Computed values

- PtNiGeSi in Pmn2₁: MACE-MPA-0 (machine-learned potential) volume 14.5 Å³/atom
- PtPd5Si3 in Amm2: MACE-MPA-0 (machine-learned potential) (remark: without LO-TO splitting) highest zone-center phonon frequency 367 cm-1
- TiSiC₂ in P3m1: DFT-PBE formation energy -0.16 eV/atom
- InGa₄AlSb₆ in R3, neutral Cuᵢ, 24-atom cell, chemical potentials of the pure elements: DFT-PBE (remark: doubtful: it includes the strain energy of another functional's geometry) formation energy 1.40 eV
- Zn₃Cd₂HgS₆ in Pm: PBE0 theoretical band gap 2.89 eV
- CdZnO₂ in P3m1, (112̄0) slab, 10.1 Å thick film: PBEsol+D3(BJ) ionization energy 5.77 eV
- cubic strontium magnesium tungstate: DFT-r2SCAN theoretical band gap 3.17 eV; vs expt.: Sr2MgWO6 (I4/m): optical gap 3.6 eV (at room temperature, from the onset of optical absorption)
- Cs₂GeCS in P6̄m2: DFT-PBE (remark: doubtful: it includes the strain energy of another functional's geometry) formation energy 0.38 eV/atom
- CdHg₃SeSTe₂ in Cm: Stillinger-Weber (force field) bulk modulus 49 GPa
- Zr₃ScB₂C₄ in Amm2: LAK (remark: doubtful: it includes the strain energy of another functional's geometry) energy of mixing from Sc2BC2 and Zr2BC2 in the I4/mmm structure -21.12 meV/atom
- In₃Ga₂P₃As₂ in Cm, (010) slab, 8.3 Å thick film: DFT-PBE electron affinity 3.93 eV
- Ta₂TiC₃ in I4/mmm, Mn_Ti, 1 out of 5: SevenNet-l3i5 (machine-learned potential) substitution energy 3.14 eV